{"compound": "Li2Ag2TiSe4", "space_group": "C222, orthorhombic", "method": "DFT (LDA)", "calculated band gap [eV]": 1.03}
{"compound": "AlB2N3", "space_group": "Cm, monoclinic", "system": "under 4 GPa pressure", "method": "r²SCAN+rVV10", "cell length a [Å]": 5.654, "b lattice parameter [Å]": 2.620, "lattice parameter c [Å]": 6.949, "density [g cm⁻³]": 2.984, "average nearest-neighbour interatomic distance [Å]": 1.530, "minimum first-shell coordination distance d_min of B [Å]": 1.469}
{"compound": "HfAuIn", "space_group": "F-43m, cubic", "method": "DFT-r2SCAN", "cell length a [Å]": 6.422, "density [g cm⁻³]": 12.29, "average nearest-neighbour interatomic distance [Å]": 2.781, "minimum Au–neighbor distance d_min [Å]": 2.781}
{"compound": "LaNi2Al3", "space_group": "P6/mmm, hexagonal", "method": "DFT-r2SCAN", "density of states N(E) averaged over approximately EF ± 0.2 eV [states/eV per atom]": 0.639, "ħω_p (directional average) [eV]": 4.907, "intraband plasma energy for polarisation parallel to the basal plane [eV]": 4.834, "ωp ∥ c [eV]": 5.049, "direction-averaged resistivity scaling figure of merit (ρ0λ) [10⁻¹⁶ Ω m²]": 11.24, "basal-plane ρλ [10⁻¹⁶ Ω m²]": 10.68}
{"compound": "Al2SSe2", "space_group": "Cm, monoclinic", "system": "constrained to the Ga2SSe2 lattice", "method": "DFT-HSE06", "calculated lowest direct band-gap energy E_dir [eV]": 2.271}
{"compound": "ordered In0.6Al0.4P", "space_group": "I-4m2, tetragonal", "system": "under biaxial strain of +2% in the (001) plane, other dimensions fixed", "method": "DFT-r2SCAN", "lowest zone-centre optic mode frequency (negative when imaginary) [cm⁻¹]": 60.27, "relative permittivity εr (electronic contribution, averaged over directions)": 8.820, "orientationally averaged refractive index in the long-wavelength limit": 2.970}
{"compound": "YScGaN3", "space_group": "P3m1, trigonal", "system": "+1.5% axial strain in the [1-100] direction", "method": "DFT-PBEsol", "ΔE vs. the undeformed cell [meV atom⁻¹]": 1.357, "uniaxial stress (tension positive) [GPa]": 2.389}
{"compound": "RhNiAl2", "space_group": "Pmma, orthorhombic", "method": "vdW-DF3-opt1", "remark": "doubtful: it includes the strain energy of another functional's geometry", "total energy with respect to the P4/mmm structure [meV atom⁻¹]": 2.12}
{"compound": "CaYIr2Ga", "space_group": "Imm2", "method": "DFT-HSE06", "heat of formation [eV atom⁻¹]": -0.79}
{"compound": "SrAl3Si", "space_group": "I4mm, tetragonal", "method": "DFT-HSE06", "remark": "doubtful", "density of states N(E) averaged over approximately EF ± 0.2 eV [states/eV per atom]": 0.314}
{"compound": "Y4RuCu3", "space_group": "P4/mmm, tetragonal", "method": "PET-OMat-S (machine-learned potential)", "polycrystalline shear modulus in the Voigt-Reuss-Hill approximation [GPa]": 35.17, "VRH Young's modulus [GPa]": 91.76, "c11 [GPa]": 130.5, "c12 [GPa]": 52.61, "c13 [GPa]": 55.69, "c33 [GPa]": 115.5}
{"compound": "CsBrF2", "space_group": "Pnnm, orthorhombic", "system": "under 6 GPa pressure", "method": "DFT-HSE06", "calculated band gap [eV]": 4.99}
{"compound": "MgPd2In", "space_group": "Fm-3m, cubic", "system": "constrained to the TiPd2In lattice", "method": "DFT-PBEsol", "calculated band gap [eV]": 0.00}
{"compound": "ordered Cd0.4Zn0.6Te", "space_group": "I-4m2, tetragonal", "system": "shear strain of +3.6% between the [100] and [001] directions", "method": "MACE-MPA-0 (machine-learned potential)", "ΔE vs. the undeformed cell [meV atom⁻¹]": 2.909, "stress in shear [GPa]": 0.799}
{"compound": "TiMoN", "space_group": "P4/nmm", "method": "DFT-HSE06", "mean atomic volume [Å³ per atom]": 11.6}
{"compound": "half-Heusler ZrCoBi", "system": "-1% axial strain in the [110] direction", "method": "AM05", "mean atomic volume [Å³ per atom]": 19.2}
{"compound": "BaTeF6", "space_group": "C2/m, monoclinic", "method": "DFT-HSE06", "remark": "doubtful; without LO-TO splitting", "highest-frequency Γ mode without LO–TO splitting [cm⁻¹]": 556}
{"compound": "ZnBr3", "space_group": "C2, monoclinic", "method": "DFT-HSE06", "calculated lowest direct band-gap energy E_dir [eV]": 3.736, "directionally averaged hole effective mass (harmonic mean) [mₑ]": 2.603}
{"compound": "Li2HgSnTeSe3", "space_group": "Cm, monoclinic", "method": "PET-OMat-S (machine-learned potential)", "K0 [GPa]": 29}
{"compound": "Ba2SrAl2As4", "space_group": "C2/m, monoclinic", "method": "DFT-r2SCAN", "conduction-band effective mass [mₑ]": 0.32}
{"compound": "Ba3Ca4O7", "space_group": "Immm, orthorhombic", "method": "r²SCAN+D4", "conduction-band effective mass [mₑ]": 0.72}
{"compound": "H2As2ZrO6", "space_group": "P-3m1, trigonal", "method": "rVV10", "heat of formation [eV atom⁻¹]": -1.59}
{"compound": "ordered In0.6Ga0.4P0.4Sb0.6", "space_group": "R3m, rhombohedral", "method": "SOGGA", "lowest zone-centre optic mode frequency (negative when imaginary) [cm⁻¹]": 26.12}
{"compound": "MnFe2Pt", "space_group": "I4/mmm, tetragonal", "method": "DFT-PBEsol", "remark": "not the ground state", "density of states N(E) averaged over approximately EF ± 0.2 eV [states/eV per atom]": 0.931, "avg. Fermi velocity vF [10⁵ m/s]": 3.357, "spin polarization near the Fermi level [%]": 1.64, "c11 [GPa]": 211.6, "c12 [GPa]": 221.4, "c13 [GPa]": 115.5}
{"compound": "RuAl5", "space_group": "Pmmm, orthorhombic", "method": "DFT-r2SCAN", "mean atomic volume [Å³ per atom]": 14.9}
{"compound": "HfVAl6", "space_group": "P4/mmm, tetragonal", "method": "DFT-PBEsol", "density of states N(E) averaged over approximately EF ± 0.2 eV [states/eV per atom]": 0.289, "polycrystalline shear modulus in the Voigt-Reuss-Hill approximation [GPa]": 98.89, "VRH Young's modulus [GPa]": 232.1, "c11 [GPa]": 220.7, "c12 [GPa]": 91.37, "c13 [GPa]": 49.48}
{"compound": "KO4Cl", "space_group": "I-42m, tetragonal", "experimental value": "KO4Cl (Pnma): volume 14.80 Å³/atom (120 K, diffraction)", "method": "MACE-MPA-0 (machine-learned potential)", "mean atomic volume [Å³ per atom]": 18.4}
{"compound": "trigonal BaSi2", "space_group": "P-3m1", "system": "+1.5% biaxial strain in the (0001) plane, other dimensions held", "method": "r²SCAN+D3(BJ)", "density of states N(E) averaged over approximately EF ± 0.2 eV [states/eV per atom]": 0.311, "avg. Fermi velocity vF [10⁵ m/s]": 5.740, "ΔE vs. the undeformed cell [meV atom⁻¹]": 5.387, "mean in-plane normal stress in the tension-positive convention [GPa]": 2.176}
{"compound": "Li2MgGeTe4", "space_group": "I-4", "system": "+2% biaxial strain in the (001) plane, other dimensions held", "method": "DFT-HSE06", "calculated band gap [eV]": 1.94}
{"compound": "LaAuAl5", "space_group": "P4/mmm, tetragonal", "method": "DFT-PBEsol", "remark": "without LO-TO splitting", "highest-frequency Γ mode without LO–TO splitting [cm⁻¹]": 310}
{"compound": "YZnSn2", "space_group": "P4/nmm, tetragonal", "system": "(001) plane strained biaxially by -1%", "method": "DFT-PBEsol", "lowest zone-centre optic mode frequency (negative when imaginary) [cm⁻¹]": 58.43}
{"compound": "AgInGeSe4", "space_group": "I-4, tetragonal", "system": "+1% axial strain in the [001] direction", "method": "DFT-PBEsol", "remark": "without LO-TO splitting", "highest-frequency Γ mode without LO–TO splitting [cm⁻¹]": 270}